Computed values

- SrPd2GaSi (space group P4/nmm), (100) surface, 8.6 Å film: HSE03 vacuum work function 3.5 eV
- hafnium titanium silicide (HfTi₂Si₂) (space group P4/mbm, tetragonal), (101) surface plane, film 10.5 angstroms in thickness: HSE06 vacuum work function 3.7 eV
- calcium palladium arsenide (CaPdAs₂) (space group Cmcm, orthorhombic), (001) surface plane, film 6.9 angstroms in thickness: r²SCAN vacuum work function 4.2 eV
- CaIn₂ intermetallic (space group P6₃/mmc, hexagonal), (112̄0) surface plane, film 7.3 angstroms in thickness: vdW-DF (remark: doubtful: the cells may differ in a second way, such as a distortion that only some of them made, so their differences needn't come from the stated change) vacuum work function 3.4 eV
- MgZrPd₂ intermetallic, (110)-oriented slab, roughly 9 Å in thickness, outermost Mg sites occupied by Ga: HSE06 vacuum work function 3.9 eV
- ThCd₂ intermetallic (space group P6/mmm, hexagonal), (101̄1) surface plane, film 8.0 angstroms in thickness: HSE06 vacuum work function 3.5 eV
- cobalt silicide (Co₃Si) (space group Cmcm, orthorhombic), (001) surface plane, film 10.9 angstroms in thickness: HSE06 (remark: doubtful: the cells may be in different spin or electronic states, so their differences needn't come from the stated change) vacuum work function 4.4 eV
- V₂Pd₅ intermetallic (space group C2/c, monoclinic), (001) surface plane, film 7.0 angstroms in thickness: TASK (remark: doubtful) vacuum work function 3.9 eV
- (110)-oriented MnP-type IrSi surface, film 5.6 angstroms in thickness: PBEsol vacuum work function 4.9 eV [lab value: IrSi (Pnma): work function 5.08 eV (photoemission in UHV)]
- vanadium sulfide (V₃S₂) (space group I4/mmm, tetragonal), two-dimensional crystal, 3L: r²SCAN+rVV10 vacuum work function 4.4 eV
- Y₂FeCo₃ intermetallic (space group P6₃/mmc, hexagonal), (101̄0) surface plane, film 4.4 angstroms in thickness: PBEsol vacuum work function 2.9 eV
- AgAl intermetallic (space group Fd3̄m, cubic), (001) surface plane, film 4.0 angstroms in thickness: HSE06 (remark: doubtful: the k-mesh, or the interpolation on it, may be too coarse) vacuum work function 4.1 eV